Calculated properties

1. ordered W0.25Mo0.75SSe (P3m1): HSE06@PBE theoretical smallest direct gap 1.183 eV
2. Mg2HgZn3Te6 (P3m1): PET-MAD-S 1.6 (machine-learned potential) shear modulus (Hill average) 16.95 GPa, Young's modulus (Hill average) 44.64 GPa, elastic constant C11 67.34 GPa, elastic constant C12 27.95 GPa, elastic constant C13 24.91 GPa, elastic constant C33 75.73 GPa
3. ScHfFe4 (F-43m), +1.5% biaxial strain in the (110) plane: PBEsol volume 13.7 Å³/atom
4. Sr2NbZrO6 (P4/mmm): MACE-MPA-0 (machine-learned potential) lowest optical phonon at the zone centre (negative if imaginary) -80.51 cm⁻¹
5. TiWCP (R3m), (10-10) in-plane biaxial strain of +1.2%: PBE density of states within about 0.2 eV of the Fermi level 0.533 states/eV per atom, mean Fermi velocity 3.851 10⁵ m/s
6. metallic lead (Pb) (Im-3m): PBE density of states within about 0.2 eV of the Fermi level 0.606 states/eV per atom, mean Fermi velocity 12.72 10⁵ m/s
7. ordered SnS0.5Te0.5 (P4/mmm): MACE-MPA-0 (machine-learned potential) volume 29.1 Å³/atom
8. ordered Ga0.875Al0.125As (P3m1): PBEsol volume 22.7 Å³/atom
9. SnMoS4, sheet: PBE theoretical smallest direct gap 0.263 eV
10. SnGeSiSe6 (Cc): PBE mean electron effective mass 0.33 m_e
11. ordered Si2.5Ge0.5C2 (R3m), under an applied pressure of 7.5 GPa: r2SCAN density of states within about 0.2 eV of the Fermi level 0.092 states/eV per atom
12. Co2NiGe2Si (P3m1): MACE-MPA-0 (machine-learned potential) (remark: doubtful: it relaxed to a cell whose proportions differ from the given one's by over 8%) lowest optical phonon at the zone centre (negative if imaginary) 13.84 cm⁻¹
13. ordered Sn0.75Si0.25O2 (R-3): SCAN mean electron effective mass 0.21 m_e
14. Pb4C3Ge (P-4m2), (001) in-plane biaxial strain of +1%: PBEsol density of states within about 0.2 eV of the Fermi level 0.175 states/eV per atom, mean in-plane stress, positive in tension 0.956 GPa
15. yttrium(III) oxide (Y2O3) (R-3c), (11-20) in-plane biaxial strain of -1.6%: PBE theoretical smallest direct gap 4.545 eV; vs expt.: unstrained Y2O3 (Ia-3): band gap = 5.6 eV (approximate value)
16. WVS4 (P-6m2): PBEsol (remark: doubtful: it includes the strain energy of another functional's geometry) formation energy -1.00 eV/atom
17. 3R-molybdenum(IV) selenide (R3m): LDA mean electron effective mass 0.53 m_e; vs expt.: MoSe2 (1H monolayer, P63/mmc): electron mass = 0.8 m_e (monolayer, temperature dependence of Shubnikov-de Haas oscillation amplitude)
18. α-elemental tin (Fd-3m): PBE density 5.398 g/cm³, mean distance to the nearest neighbour 2.873 Å, lattice constant a 6.635 Å, mean distance from the Sn site to its 4 nearest neighbours 2.873 Å; vs expt.: density = 5.765 g/cm³ (gray tin), a = 6.49 Å (293 K, semiconducting tin)
19. In2SeS (P-6m2): LDA mean electron effective mass 0.08 m_e
20. ordered ZnS0.5Se0.5 (P-4m2), +2.4% (110) biaxial strain, out-of-plane dimension fixed: PET-OMat-S+D3(BJ) (machine-learned potential) energy relative to the unstrained cell 10.65 meV/atom, mean in-plane stress, positive in tension 3.214 GPa
21. NbMoAl10 (P312): PET-OMat-S (machine-learned potential) elastic constant C44 106.9 GPa
22. cubic perovskite CsHgF3, (001) in-plane biaxial strain of +2.4%: RPBE energy relative to the unstrained cell 4.081 meV/atom, mean in-plane stress, positive in tension 1.380 GPa
23. NaNb4O5F (P4/mmm), +2% (001) biaxial strain, out-of-plane dimension fixed: SCAN density of states within about 0.4 eV of the Fermi level 0.204 states/eV per atom
24. B3Sb2As (Imm2), (001) in-plane biaxial strain of +1.5%: PBEsol (remark: doubtful) mean electronic relative permittivity 11.26, long-wavelength refractive index (mean over directions) 3.356